Calculated properties

Crystal	Symmetry	Functional	Result	experiment
CuZn2GaS4	I-42m, No. 121	HSE06	calculated smallest direct gap 2.63 eV; calculated band gap including spin-orbit coupling 2.63 eV	-
MgGa2GeO6	P21/c, No. 14	HSE06	calculated smallest direct gap 4.10 eV; calculated band gap including spin-orbit coupling 4.10 eV	-
Ti3SnO8	Cmmm, No. 65	HSE06	calculated smallest direct gap 3.36 eV; calculated band gap including spin-orbit coupling 3.36 eV	-
Pb2O3 (lead sesquioxide)	P21/c, No. 14	HSE06	calculated smallest direct gap 2.17 eV; calculated band gap including spin-orbit coupling 1.97 eV	-
TlInS2	R-3m	HSE06	calculated smallest direct gap 1.87 eV; calculated band gap including spin-orbit coupling 1.21 eV	TlInS2 (C2/c): band gap = 2.2 eV (indirect); TlInS2 (layered, C2/c): smallest direct gap = 2.58 eV (10 K, absorption and reflection spectroscopy)
KY(CO3)2 (potassium yttrium carbonate)	C2/c, No. 15	HSE06	calculated smallest direct gap 6.19 eV; calculated band gap including spin-orbit coupling 6.19 eV	-
Hf3SiO8	P-43m, No. 215	HSE06	calculated smallest direct gap 6.07 eV; calculated band gap including spin-orbit coupling 6.03 eV	-
Ba2PdO3	Immm, No. 71	r2SCAN	calculated smallest direct gap 0.80 eV; calculated band gap including spin-orbit coupling 0.30 eV	-
In5P3S3	Cm, No. 8	HSE06	calculated smallest direct gap 1.81 eV; calculated band gap including spin-orbit coupling 1.81 eV	-
MgCdZn2S4	I-42m, No. 121	HSE06	calculated smallest direct gap 3.21 eV	-
LiSnSe2	P-1, No. 2	HSE06	calculated smallest direct gap 2.03 eV; calculated band gap including spin-orbit coupling 1.93 eV	-
CuBe2GaS4	I-4	r2SCAN	calculated smallest direct gap 2.48 eV	-